Simulation summary

* GaAl₃N₄ (P-43m): GGA-PBEsol electron effective mass 0.44 electron masses
* CdZn₅O₆ (Cm), uniaxial [100] strain of -2%: GGA-PBE electron effective mass 0.10 electron masses
* LaYAl₂O₆ (P4/mmm): HSE06@PBE calculated smallest direct gap 5.356 eV
* InGaPAs (P1), ordered, space group P1, 58% unlike pairs: HSE06@PBE calculated band gap 0.84 eV
* Sn3SO6 (P21/m): rev-vdW-DF2 (remark: doubtful) hole mass (harmonic mean over directions) 1.726 m_e
* HfGeSi₄O₁₂ (C2), external pressure of 3 GPa: GGA-PBEsol electron effective mass 0.59 electron masses
* Ta₃NbCo₈ (R3m), ferromagnetic order: GGA-PBE formation energy -0.20 eV per atom
* GeSi₃ (R3m), +3% (0001) biaxial strain, out-of-plane dimension fixed: Tersoff (force field) (remark: without LO-TO splitting) highest zone-center phonon 483 cm⁻¹; vs experiment: Si0.75Ge0.25 (diamond-type random alloy, Fd-3m): highest zone-centre phonon = 502 cm⁻¹ (film, 300 K, Raman scattering)
* WC-type NbN (P-6m2), +3% biaxial strain in the (0001) plane: DFT-LDA density of states within about 0.2 eV of the Fermi level 0.150 states/eV per atom
* Sr₄P₂O (I4/mmm), using the Sr₄As₂O cell parameters: SevenNet-0 (machine-learned potential) bulk modulus 39 GPa
* dipotassium monofluorophosphate (Pnma), uniaxial [100] strain of +1.2%: DFT-LDA calculated smallest direct gap 4.384 eV
* aluminum nitride: DFT-LDA volume 10.3 Å³ per atom; vs experiment: volume = 10.43 Å³/atom (diffraction)